GAM run on In₅AlP₄Sb₂ (space group #156), uniaxial [11̄00] strain of +0.75% finished: volume = 29 Å³ per atom
HSE06 run on delta′-NbN (space group P63/mmc), -0.75% uniaxial strain along [1-100] finished: volume = 10 Å³ per atom [experiment: unstrained NbN (P63/mmc): volume = 10.55 Å³/atom (diffraction)]
GAM run on thortveitite-type In₂Ge₂O₇ (space group #12), +1% (001) biaxial strain finished: volume = 14 Å³ per atom [experiment: unstrained In2Ge2O7 (C2/m): volume = 12.73 Å³/atom (300 K, diffraction)]
PBEsol run on HfZr4Cu (space group P4/mmm) finished: volume = 20 Å³ per atom
PBEsol run on LiTiPtTl (space group #216) finished: volume = 16 Å³ per atom
LDA run on InGa2AsSb2 (space group P3m1), -3.6% biaxial strain in the (0001) plane finished: volume = 27 Å³ per atom
GFN1-xTB (tight binding) run on BiGa₂Al₃As₆ (space group #156) finished: volume = 24 Å³ per atom
r²SCAN+D3(BJ) run on SrClI (space group #129) finished: volume = 31 Å³ per atom